{"compound": "Br2Ti", "space_group": "P-3m1", "method": "PBE0", "calculated band gap [eV]": 3.44}
{"compound": "calcite CCaO3", "space_group": "R-3c", "method": "revPBE+D3", "lattice constant a [Å]": 5.042, "lattice constant c [Å]": 16.992, "experimental value": "a = 4.99, c = 17.04 Å (calcite)"}
{"compound": "Zr2Ag", "space_group": "I4/mmm", "method": "r2SCAN meta-GGA", "volume [Å³ per atom]": 21.3, "experimental value": "volume = 21.08 Å³/atom (diffraction)"}
{"compound": "CGeV2 MAX phase", "method": "BLYP", "net magnetic moment [μB per atom]": 0.00}
{"compound": "Co3Nb", "space_group": "P63mc", "method": "revPBE+D3", "volume [Å³ per atom]": 11.8}
{"compound": "1T-Se2Sn", "method": "optB88-vdW", "formation energy [eV per atom]": -0.34, "experimental value": "formation enthalpy = -124.7 kJ/mol (298 K)"}
{"compound": "CeRh3", "space_group": "Pm-3m", "method": "BEEF-vdW, with its ensemble's spread", "formation energy [eV per atom]": -0.63}
{"compound": "AgTe2Tl", "space_group": "I-4m2", "method": "MS2", "lattice constant a [Å]": 3.351, "lattice constant c [Å]": 19.642, "experimental value": "a = 3.92, c = 15.22 Å (298 K)"}